DFT results

tetragonal La8 Sn5 Te1 (I-4, tetragonal) was studied in HISS, where its near-Fermi-level density of states (DOS, window half-width ≈ 0.4 eV) equals 0.643 states/eV per atom.
Within HSE06, a neutral Ca-on-Mg antisite in tetragonal Ca1 Cu4 Mg2 (I4/mmm, tetragonal) (28-atom cell, from the pure elements) (remark: doubtful: it includes the strain energy of another functional's geometry) is found to have an energy of formation of 1.08 eV.
Within HSE06, t-lanthanum niobate is found to have a calculated largest eigenvalue gap in the neighborhood of the Fermi level of 5.790 eV and a calculated energy gap between occupied and unoccupied states of 5.790 eV. Measurements on LaNbO4 (monoclinic fergusonite, C2/c) find a band gap of 4.35 eV (powder, UV-vis diffuse reflectance).
Within r2SCAN, the hexagonal Hg3 Yb1 (0001) surface (P6_3/mmc, hexagonal) (9.9 Å film) is found to have a near-Fermi-level density of states (DOS, window half-width ≈ 0.2 eV) of 0.529 states/eV per atom.
Within PBEsol, post-perovskite magnesium metasilicate is found to have an atomic volume of 8.2 Å3/atom. When MgSiO3 (Pbca) is measured, the volume is 10.39 Å³/atom (diffraction).
Within MS-PBEl, a slab model of the (0001) surface of Co1 Rh2 (about 13 Å thick ({111} on the underlying cubic axes)) is found to have a vacuum work function of 5.13 eV.
Within r2SCAN, a slab model of the (10-10) surface of Ag6 Ca1 Sr2 (about 7 Å thick ({11-20} on the underlying hexagonal axes), with Cd for the outermost Ag) (remark: doubtful) is found to have a near-Fermi-level density of states (DOS, window half-width ≈ 0.2 eV) of 0.720 states/eV per atom.
Within r2SCAN, substitutional P on the S site (3-fold site) in rhombohedral Cr6 La1 S8 (R-3, rhombohedral) (1 in 16) is found to have a near-Fermi-level density of states (DOS, window half-width ≈ 0.4 eV) of 0.389 states/eV per atom.
Within r2SCAN+D3(BJ), the trigonal Cd3 Hg1 S2 Te2 (11-20) surface (P3m1, trigonal) (8.7 Å film) is found to have an electron affinity (EA) of 3.98 eV.
A neutral Y-on-La antisite (site 5 of 5) in tetragonal La12 Sc1 Y3 (P4/mmm, tetragonal) (32-atom cell) was studied in r2SCAN, where its near-Fermi-level density of states (DOS, window half-width ≈ 0.4 eV) equals 1.442 states/eV per atom.
the hexagonal As2 Au1 Hf6 (10-10) surface (P-62m, hexagonal) (12.8 Å film) was studied in PBEsol, where its E_surf equals 1.86 J/m2.
Within HSE06, a neutral Pd-on-In antisite (8-fold site) in tetragonal In3 Mg1 Pd4 (I4/mmm, tetragonal) (32-atom cell, from the pure elements) (remark: doubtful: it includes the strain energy of another functional's geometry) is found to have an energy of formation of 0.72 eV.
A neutral vacant S site (site 1 of 2) in orthorhombic In2S3 (indium sulfide) (Fddd, orthorhombic) (40-atom cell) was studied in r2SCAN, where its calculated largest eigenvalue gap in the neighborhood of the Fermi level equals 1.220 eV and its calculated energy gap between occupied and unoccupied states equals 0.000 eV. Experiment gives undoped In2S3 (β, I41/amd) a band gap of 2.1 eV (indirect).
Within HSE03, CsK2AsO4 (I-42m) is found to have an electron band mass of 0.43 mₑ.
Within LDA, HgAlGaSe2 (C2/m) is found to have an atomic volume of 25.2 Å3/atom.
Substitutional Te on the S site in hexagonal Mo3 S2 Se6 W1 (P-6m2, hexagonal) (1 in 6) was studied in rev-vdW-DF2, where its length of lattice vector a equals 3.282 Å, its length of lattice vector c equals 26.03 Å, its mean distance between the dopant and its 3 nearest neighbours equals 2.721 Å and its relative change in mean atomic volume equals 1.929 %.
Within HSE12s, the orthorhombic Cr1 Rh2 (010) surface (Cmcm, orthorhombic) (6.8 Å film) (remark: doubtful: the cells may be in different spin or electronic states, so their differences needn't come from the stated change) is found to have a near-Fermi-level density of states (DOS, window half-width ≈ 0.2 eV) of 1.074 states/eV per atom.
Within PBEsol, Al2SnTe (I-42d) is found to have a calculated band gap of 1.06 eV.
Au2HgO4 (I41/a) was studied in PBEsol, where its hole eff. mass (directional harmonic avg.) equals 2.202 mₑ.
Within LDA, substitutional Fe on the Ge site in rhombohedral As2 Ge1 Te4 (R-3m, rhombohedral) (25% Fe) is found to have a total magnetic moment per cell of 4 μB and a highest spin moment of any atom of 2.991 μB.
Within HSE06, a neutral S interstitial in monoclinic Mg1 S5 Se1 Zn5 (Cm, monoclinic) (36-atom cell) is found to have a calculated largest eigenvalue gap in the neighborhood of the Fermi level of 2.612 eV and a calculated energy gap between occupied and unoccupied states of 2.612 eV.
Substitutional In on the Ag site in tetragonal Ag2 Au1 Sn1 (P4/mmm, tetragonal) (1 in 16) was studied in r2SCAN, where its length of lattice vector a equals 4.183 Å, its length of lattice vector c equals 4.371 Å, its mean distance between the dopant and its 12 nearest neighbours equals 3.048 Å and its relative change in mean atomic volume equals 1.217 %.
Within LDA, the orthorhombic Ag1 Pt1 (010) surface (Pmmn, orthorhombic) (11.8 Å film) (remark: doubtful: the cells may differ in a second way, such as a distortion that only some of them made, so their differences needn't come from the stated change) is found to have a vacuum work function of 5.45 eV.
Within PBEsol, Hf2Mo2C3 (C2/m) is found to have an atomic volume of 12.5 Å3/atom.